Computed values

Compound; Space group; Theory; Volume [Å³ per atom]; experimental value
inverse perovskite SnCa3O; -; HSE06; 22.6; volume = 22.59 Å³/atom (diffraction)
Zr3PO; R-3; r2SCAN; 17.4; -